{"compound": "ordered In₀.₅Ga₀.₂₅Al₀.₂₅P", "space_group": "No. 160", "system": "+1.2% strain applied along the [112̄0] axis", "method": "vdW-DF2", "CBM effective mass [m0]": 0.10}
{"compound": "Ba2AlTaO6", "space_group": "P4/mmm", "system": "+2% biaxial strain in the (100) plane, other dimensions held", "method": "PET-OMat-S (machine-learned potential)", "total energy per atom referenced to zero strain [meV per atom]": 10.75, "mean in-plane stress σ∥ (positive = tensile) [GPa]": 6.144}
{"compound": "ordered Sn₀.₅Ge₁.₅SiN₄", "space_group": "No. 6", "method": "SevenNet-l3i5 (machine-learned potential)", "lowest ω_opt(Γ) (< 0 if imaginary) [cm-1]": 76.73}
{"compound": "CoPt₂Fe intermetallic", "space_group": "No. 47", "method": "LDA", "total magnetic moment per atom [μ_B/atom]": 1.38}
{"compound": "AuTe₂I", "space_group": "No. 51", "system": "+2.4% (001) biaxial strain, out-of-plane dimension fixed", "method": "r²SCAN", "mean nearest-neighbour distance [Å]": 2.931, "shortest I–neighbor distance in the first coordination shell [Å]": 3.509, "distance from I to its farthest first-shell neighbor [Å]": 4.192}
{"compound": "Mg₆Eu₂YNi₉ intermetallic", "space_group": "No. 191", "method": "PBE+U", "cell parameter a [Å]": 9.221, "c-axis length [Å]": 4.177}
{"compound": "CsRbO (cesium rubidium oxide)", "space_group": "No. 216", "system": "-1% isotropic strain within the (001) plane", "method": "GGA-PBEsol", "static dielectric constant": 12.3}
{"compound": "Ba₂BiTaO₆ (barium bismuth tantalum oxide)", "space_group": "No. 123", "method": "r²SCAN", "mean atomic volume [Å³/atom]": 15.8}
{"compound": "LaOs₃Si₂ (lanthanum osmium silicide)", "space_group": "No. 191", "method": "PET-OMat-S (machine-learned potential)", "lowest ω_opt(Γ) (< 0 if imaginary) [cm-1]": -55.11}
{"compound": "PbSiGe₆", "space_group": "No. 38", "system": "uniaxial ε_[010] = +1.6%, ε⊥ = 0", "method": "GGA-PBE", "mean nearest-neighbour distance [Å]": 2.535, "shortest Si–neighbor distance in the first coordination shell [Å]": 2.529, "distance from Si to its farthest first-shell neighbor [Å]": 2.551}
{"compound": "YPt₂InP (yttrium platinum indium phosphide)", "space_group": "No. 129", "system": "at 5 GPa", "method": "PET-OMAD-S (machine-learned potential)", "mean atomic volume [Å³/atom]": 18.5}
{"compound": "CoNiSi₂ (cobalt nickel silicide)", "space_group": "No. 31", "system": "+2% isotropic strain within the (001) plane", "method": "PET-MAD-S 1.6 (machine-learned potential)", "mean atomic volume [Å³/atom]": 11.9}
{"compound": "AuLi intermetallic", "space_group": "No. 194", "method": "GGA-PBE", "mean atomic volume [Å³/atom]": 19.0}
{"compound": "Na₂H₈AsPO₁₀", "space_group": "No. 6", "method": "LAK", "CBM effective mass [m0]": 0.57}
{"compound": "CoNi", "space_group": "R-3m", "method": "MEAM (force field)", "mean atomic volume [Å³/atom]": 11.0}
{"compound": "tungsten dioxide", "space_group": "No. 194", "method": "r2SCAN+rVV10", "mean atomic volume [Å³/atom]": 11.3, "experiment": "WO2 (P21/c): volume = 11.09 Å³/atom (diffraction)"}